Task: estimate the HSEsol result for Y2TiSiO7 (#8).
Answer: computed smallest direct gap 6.240 eV

Task: estimate the HSE06@PBE result for Cs3AlO3 (#14) ([100]–[010] shear strain: +4.5%).
Answer: computed smallest direct gap 4.123 eV

Q: What does GW (G0W0 from LDA) give for zinc-blende ZnS (F-43m) (+1% biaxial strain in the (111) plane)?
A: The computed smallest direct gap is 3.033 eV.
In the lab, unstrained ZnS (β, F-43m) shows a band gap of 3.66 eV.

Q: What does GGA-PBE give for defect chalcopyrite CdGa2Te4 (I-4)?
A: The computed smallest direct gap is 1.185 eV.

Task: estimate the r²SCAN result for SrC2 (#15) (at the lattice parameters of CaC2).
Answer: computed smallest direct gap 2.277 eV

Task: estimate the GW (G0W0 from PBE) result for TlGeI3 (R3m) (+1.6% uniaxial strain along [0001]).
Answer: computed smallest direct gap 1.572 eV

Q: What does GGA-PBEsol give for SrIn2P2 (#194) (uniaxial [0001] strain of +3%)?
A: The computed smallest direct gap is 0.425 eV.

Q: What does vdW-DF-cx give for Al2PAs (R3m)?
A: The computed smallest direct gap is 2.184 eV.

Task: estimate the HSE result for PbCdSe2 (P3m1).
Answer: computed smallest direct gap 2.305 eV

Task: estimate the GGA-PBEsol result for CdZnSe2 (P3m1).
Answer: computed smallest direct gap 0.626 eV
Measurements on CdZnSe2 (alloy, F-43m) find a band gap of 2.1 eV (experimental value quoted from Adachi's 2009 compilation).

Q: What does LDA give for GeSiN2O (#8) (uniaxial [100] strain of -1.5%)?
A: The computed smallest direct gap is 3.419 eV.

Q: What does HSE06@PBE give for Al4TeSeS2 (#156) (under 3 GPa)?
A: The computed smallest direct gap is 2.014 eV.

Task: estimate the GW (G0W0 from PBE) result for ZnSiN2 (#156) (under 6 GPa).
Answer: computed smallest direct gap 1.970 eV

Q: What does HSE06@PBE give for WO3 (#129) (ε_biax = -4.5% in the (110) plane)?
A: The computed smallest direct gap is 2.250 eV.
Experiment gives unstrained WO3 (P21/c) a smallest direct gap of 3.5 eV (direct optical gap, photoelectrochemical).

Q: What does B3LYP give for zinc-blende GaN (F-43m)?
A: The computed smallest direct gap is 3.454 eV.
In the lab, GaN (F-43m) shows a band gap of 3.3 eV (cubic).

Q: What does r2SCANh give for La2ScAlO6 (#123)?
A: The computed smallest direct gap is 4.215 eV.

Q: What does r2SCANh give for KTiAsCl2 (#187)?
A: The computed smallest direct gap is 0.977 eV.

Q: What does HSE03 give for CdZnO2 (P3m1) (+2% biaxial strain in the (0001) plane)?
A: The computed smallest direct gap is 1.252 eV.

Task: estimate the PW91 result for Cs4RhCuC4 (#164) (ε_biax = +4.5% in the (11-20) plane).
Answer: computed smallest direct gap 1.006 eV

Q: What does PW91 give for ordered Cd0.2Zn0.8S (#160)?
A: The computed smallest direct gap is 1.620 eV.
Experiment gives Cd0.2Zn0.8S (alloy, F-43m) a band gap of 3.25 eV (film, 190 nm, optical absorption).

Q: What does HSE06@PBE give for WMoSe3Te (#156)?
A: The computed smallest direct gap is 1.264 eV.

Q: What does GGA-PBE give for hexagonal K3Sb?
A: The computed smallest direct gap is 0.455 eV.
Experiment gives it a band gap of 1.1 eV (α).

Q: What does GLLB-SC give for alpha-HfNBr (under 2 GPa)?
A: The computed smallest direct gap is 3.749 eV.

Task: estimate the TPSS result for Ba2ZnBi2 (#72) (remark: doubtful: the gap is so narrow that the bands may be crossed or inverted).
Answer: computed smallest direct gap 0.339 eV